Calculated properties

LDA gives monoclinic CrP$_2$ (1 0 0) [C2/m, no. 12] (t$_{film}$ = 14.1 Å) (remark: doubtful: it includes the strain energy of another functional's geometry) a surface energy of 1.8 J/m2. PBEsol predicts that orthorhombic HfV$_2$Mo$_3$Si$_3$ [Amm2, no. 38] has a density of states within about 0.4 eV of the Fermi level of 0.690 states/eV per atom and an energy of mixing from HfMoSi and VMoSi in the P-62m structure of 25.74 meV/atom. r²SCAN+rVV10 gives hexagonal IrCo$_6$Ni [P$\bar{6}$m2, no. 187] a density of states within about 0.4 eV of the Fermi level of 0.773 states/eV per atom, a spin polarisation near the Fermi level of -54.49 % and a largest spin moment on one atom of 1.923 μB. HSE06 predicts that neutral V$_\text{Zr}$ (site 2 of 5) in tetragonal HfZr$_{12}$Zn$_3$ [P4/mmm, no. 123] (32-atom host supercell, chemical potentials taken from the elemental phases) (remark: doubtful: it includes the strain energy of another functional's geometry) has a defect formation energy of 1.5 eV. GW (G₀W₀@HSE06) gives neutral V$_\text{Hf}$ in tetragonal ordered Hf$_{0.5}$Zr$_{0.5}$O$_2$ [I4$_1$md, no. 109] (simulation box of 24 atoms) (remark: doubtful) a computed widest gap near the Fermi level of 2.717 eV. HSE06 gives chalcopyrite AgAlSe2 [I-42d] a volume of 25 Å³/atom. As measured, it has a volume of 23.83 Å³/atom (diffraction). PET-OMat-S (machine-learned potential) gives neutral V$_\text{Si}$ in orthorhombic Cu$_2$FeSiSe$_4$ [Fmm2, no. 42] (32-atom host supercell, chemical potentials taken from the elemental phases) a defect formation energy of 1.3 eV. PET-MAD-S 1.6 (machine-learned potential) gives tetragonal Nb$_2$Rh [I4/mcm, no. 140] (remark: without LO-TO splitting) a top optical phonon of 277 cm-1. SG4 gives cubic ZrRuIrAl (1 1 0) [F$\bar{4}$3m, no. 216] (t$_{film}$ = 8.8 Å) a work function of 4.2 eV. r2SCAN gives orthorhombic AgCu$_9$ (1 0 0) [Cmmm, no. 65] (t$_{film}$ = 5.5 Å) a surface energy of 1.6 J/m2. r2SCAN gives the (100) surface of ZrSe2 [Pca21] (13.3 Å film) a surface energy of 0.8 J/m2. SevenNet-l3i5 (machine-learned potential) gives rhombohedral KPtF$_6$ (11$\bar{2}$0) [R$\bar{3}$m, no. 166] (t$_{film}$ = 7.6 Å) a surface energy of 0.1 J/m2.